Simulation summary

| compound | space group | system | functional | volume [Å³ per atom] | experimental value |
|---|---|---|---|---|---|
| LaVF7 | P21/c | - | r2SCAN+U+rVV10 | 13.7 | - |
| SrMnWO6 | P312 | - | r2SCAN+U | 13.3 | - |
| In3WO6 | Amm2 | spin-paired calculation | DFT-r2SCAN | 16.4 | - |
| MgO | F-43m | - | DFT-r2SCAN | 11.9 | MgO (Fm-3m): volume = 9.34 Å³/atom (diffraction) |
| YOsO4 | P21 | - | DFT-HSE06 | 12.1 | - |
| MgFeAs | P4/nmm | - | DFT-PBEsol | 15.0 | - |
| CrRhSbO6 | P42nm | - | r2SCAN+U | 10.7 | - |
| Y2CoSe2F4 | R3m | - | r2SCAN+rVV10 | 15.9 | - |
| LaGeO2(PO4) | P21/c | - | r2SCAN+rVV10 | 12.2 | - |
| GaMo2O6 | P42/mnm | - | DFT-r2SCAN | 10.6 | - |
| PdIn2SiSe6 | P-1 | - | r2SCAN+rVV10 | 26.0 | - |
| Ac3Fe2Ge6 | P-4m2 | - | DFT-r2SCAN | 22.9 | - |
| BeGe2P2 | P2 | - | r2SCAN+rVV10 | 18.4 | - |
| Cs2Se | P42/mnm | - | DFT-r2SCAN | 61.2 | - |
| Ru2P2S | P21 | - | r2SCAN+rVV10 | 14.4 | - |
| Mg6As | P-3 | - | DFT-r2SCAN | 23.2 | - |
| BiScSe3 | Pnma | - | r2SCAN+rVV10 | 26.6 | - |
| SrAuSnF7 | Pmmm | - | DFT-r2SCAN | 20.2 | - |
| Y2ZrGeTe6 | C2/m | - | r2SCAN+rVV10 | 32.1 | - |
| IrSbTe4 | P-3m1 | - | r2SCAN+rVV10 | 27.7 | - |
| KAl23O34 | Cm | - | DFT-HSE06 | 10.6 | - |
| Li2Mn2GeO5 | Cmc21 | - | r2SCAN+U | 11.6 | - |
| Sc4FeBe | P2/m | - | DFT-r2SCAN | 19.7 | - |
| SrCuCrF6 | I4/mmm | - | r2SCAN+U | 14.5 | - |